Simulation summary

At the r²SCAN level, GaLaSr<sub>2</sub>S<sub>5</sub> (Pnma, No. 62) shows a theoretical least direct gap of 2.95 eV.
At the HSE level, CsRbSrSi4 (P213) shows a theoretical least direct gap of 2.33 eV and a theoretical band gap with spin-orbit coupling of 2.33 eV.
At the HSE level, scottyite (Cu<sub>2</sub>BaSi<sub>2</sub>O<sub>7</sub>) shows a theoretical least direct gap of 4.23 eV.
According to GGA-PBEsol, Be3Zn3P4 (Pmm2) has a theoretical least direct gap of 1.12 eV.
As measured, Gd2O3 (C2/m) has an optical gap of 5.1 eV (roughly, at an unstated temperature, by electron energy-loss spectroscopy, on a thinned polycrystal). According to r²SCAN, Gd<sub>2</sub>O<sub>3</sub> (R-3c, No. 167) has a theoretical least direct gap of 4.65 eV.
According to r2SCAN+U+rVV10, Rb7Mn2I11 (R3) has a theoretical least direct gap of 3.50 eV.
According to HSE, Fe<sub>2</sub>MnNi<sub>6</sub>Si<sub>3</sub>O<sub>16</sub> (R3m, No. 160) has a theoretical least direct gap of 3.05 eV, a density of 5.24 g/cm³ and an energy above competing phases of 33 meV/atom.
According to HSE, Re<sub>2</sub>Ba<sub>3</sub>O<sub>9</sub> (C2, No. 5) has a theoretical least direct gap of 1.61 eV, a density of 7.68 g/cm³ and an energy above competing phases of 6 meV/atom.
According to HSE, Sn<sub>2</sub>Au<sub>2</sub>ThCa (P-4m2, No. 115) has a theoretical least direct gap of 0.48 eV.
According to rev-vdW-DF2, C<sub>5</sub>H<sub>4</sub> (Cm, No. 8) has a theoretical least direct gap of 0.71 eV.
At the HSE level, Mg<sub>2</sub>OF<sub>2</sub> (R-3m, No. 166) shows a theoretical least direct gap of 7.06 eV.
According to r2SCAN+U+rVV10, SnSe<sub>2</sub>O<sub>6</sub> (P-3, No. 147) has a theoretical least direct gap of 3.36 eV.
Experiment gives V2O5 (Pmmn) a smallest direct gap of 2.3 eV (powder, diffuse reflectance). At the r2SCAN+rVV10 level, V2O5 (I-42d) shows a theoretical least direct gap of 2.77 eV.
At the HSE level, RuCaSrH<sub>6</sub> (F-43m, No. 216) shows a theoretical least direct gap of 3.78 eV.
In experiments on S (R-3), the density is 2.14 g/cm³ (epsilon rhombohedral (S6 rings)). At the HSE06+D3 level, S (R-3, No. 148) shows a theoretical least direct gap of 3.10 eV, a density of 2.38 g/cm³ and an energy above competing phases of 31 meV/atom.
At the r²SCAN level, CuGeNbO5 (Pca21) (no spin) shows a theoretical least direct gap of 1.60 eV.
At the r2SCAN+U level, MnGeO<sub>5</sub>B (P2<sub>1</sub>/c, No. 14) shows a theoretical least direct gap of 0.92 eV.
At the HSEsol level, BaSb<sub>2</sub>Te<sub>4</sub> (Fdd2, No. 43) (no spin) shows a theoretical least direct gap of 1.41 eV and a density of 6.04 g/cm³.
According to r2SCAN+U, CaFeVO5 (C2/c) has a theoretical least direct gap of 2.13 eV.
At the HSE level, Be2(BO3)F (R32) shows a theoretical least direct gap of 8.27 eV.
According to r2SCAN+rVV10, Sn<sub>2</sub>Sb<sub>2</sub>Te<sub>5</sub> (P-3m1, No. 164) has a theoretical least direct gap of 0.35 eV.
At the HSE level, CdSrFr<sub>2</sub>At<sub>6</sub> (P-3m1, No. 164) shows a theoretical least direct gap of 2.31 eV.
In experiments on CuAlS2 (I-42d), the band gap is 3.5 eV (optical absorption and thermoreflectance). At the HSE level, CuAlS2 (P-42m) shows a theoretical least direct gap of 3.37 eV.
According to r²SCAN, MnRhO4 (I41md) has a theoretical least direct gap of 0.38 eV.
According to HSE, NiMg<sub>4</sub>Ca<sub>2</sub>Se<sub>7</sub> (R-3m, No. 166) has a theoretical least direct gap of 2.34 eV.
At the r²SCAN level, Ge<sub>2</sub>S<sub>3</sub>F<sub>2</sub> (P2<sub>1</sub>/c, No. 14) shows a theoretical least direct gap of 3.48 eV.
At the HSE level, BaS3O9 (P2/c) shows a theoretical least direct gap of 4.62 eV, a density of 2.41 g/cm³ and an energy above competing phases of 36 meV/atom.
At the r²SCAN level, Mg19C2N8TeS2 (P63/mmc) shows a theoretical least direct gap of 1.52 eV.
According to r²SCAN, HfZr2O6 (Pca21) has a theoretical least direct gap of 4.51 eV.
At the PBE0 level, FeMn<sub>3</sub>BaF<sub>11</sub> (P6<sub>3</sub>, No. 173) shows a theoretical least direct gap of 3.52 eV, a density of 4.14 g/cm³ and an energy above competing phases of 26 meV/atom.
At the r2SCAN+U level, Sc2GaTiO6 (P63/mmc) shows a theoretical least direct gap of 1.73 eV.
At the HSE level, YZr2NbO8 (I-42m) shows a theoretical least direct gap of 5.35 eV.